Compound & Symmetry & System & experiment & Theory & Remark & Result \\
\hline
MgSSeZn & R3m & - & - & DSH & - & calculated minimum direct band gap 3.697 eV \\
YNbO4 (yttrium niobate) & Cmcm & - & YNbO4 (C2/c): band gap = 4.1 eV (powder, absorption edge and luminescence excitation) & DFT-r2SCAN & - & calculated minimum direct band gap 4.767 eV \\
InNbPt & F-43m & - & - & QSGW & - & calculated minimum direct band gap 0.922 eV \\
Al2InN3 & P-3m1 & at 6 GPa & - & TASK & - & calculated minimum direct band gap 4.348 eV \\
KLi2S4Sb & I-42m & +3% shear strain between [110] and [001] & - & v2-sregTM & - & calculated minimum direct band gap 2.411 eV \\
GaInSTe2 & Cc & -1.5% biaxial strain in the (001) plane, other dimensions held & - & TPSSh & - & calculated minimum direct band gap 1.987 eV \\
GeC2N2S2 & P-1 & on the lattice of SnC2N2S2 & - & DFT-HSE06 & - & calculated minimum direct band gap 2.981 eV \\
ordered Ga0.25Al0.75Sb & P-43m & - & - & SCAN+rVV10 & - & calculated minimum direct band gap 0.820 eV \\
InSTeY & R3m & - & - & DFT-HSE06 & - & calculated minimum direct band gap 2.653 eV; reciprocal of the direction-averaged inverse hole effective mass 0.312 m_0; VRH shear modulus G 13.43 GPa; Hill-averaged Young's modulus 33.72 GPa; c11 60.92 GPa; c12 18.83 GPa \\
ordered Zn0.5Hg0.5S & P3m1 & - & - & DFT-HSE06 & - & calculated minimum direct band gap 1.253 eV \\
LiOsPbTa & F-43m & - & - & DFT-PBEsol & - & calculated minimum direct band gap 1.438 eV \\
ordered Mg0.5Cd0.5Te & P-4m2 & +2.4% biaxial strain in the (001) plane, other dimensions held & - & SG4 & - & calculated minimum direct band gap 1.294 eV \\
Na2SO4 & I-42m & - & - & r2SCAN0+SOC & - & calculated minimum direct band gap 7.993 eV \\
F8LaLi5 & I-4m2 & - & - & r2SCANh+SOC & - & calculated minimum direct band gap 9.329 eV \\
WSSe & P3m1 & - & WSSe (alloy, P63/mmc): optical gap = 1.77 eV (1 layer, micro-photoluminescence peak) & DFT (LDA) & - & calculated minimum direct band gap 1.184 eV \\
rock-salt PbTe & Fm-3m & +3.6% uniaxial strain along [111] & unstrained PbTe (rocksalt, Fm-3m): smallest direct gap = 0.32 eV (300 K, direct) & DFT-PBEsol & - & calculated minimum direct band gap 0.599 eV \\
Cd2Be2S3Se & R3m & -0.5% uniaxial strain along [1-100] & - & DFT-HSE06 & - & calculated minimum direct band gap 2.622 eV \\
FeS (iron(II) sulfide) & P63/mmc & - & FeS (P-62c): band gap = 0.1 eV (p-type) & DFT-HSE06 & doubtful & calculated minimum direct band gap 1.059 eV \\
Ge4S2SeTe & Cm & at 2 GPa & - & DFT-HSE06 & - & calculated minimum direct band gap 0.398 eV \\
Cs2H2S & C2/c & - & - & GW (G₀W₀@r2SCAN) & - & calculated minimum direct band gap 4.858 eV \\
ordered Sc0.5Al0.5N & R-3m & at 8 GPa & - & TASK & - & calculated minimum direct band gap 3.438 eV \\
GaInN3Sc & P3m1 & -0.75% uniaxial strain along [0001] & - & BLYP & - & calculated minimum direct band gap 1.802 eV \\
ordered In0.5Al0.5N & R3m & -0.8% biaxial strain in the (10-10) plane & In0.5Al0.5N (alloy, wurtzite, P63mc): optical gap = 2.56 eV (film, sputtered on sapphire, degenerate n-type 10^20-10^21 cm-3, Burstein-Moss shifted) & GW (G₀W₀@HSE06) & - & calculated minimum direct band gap 2.328 eV \\
CdK2SiTe4 & I-42m & - & - & r2SCAN+D4 & - & calculated minimum direct band gap 1.446 eV \\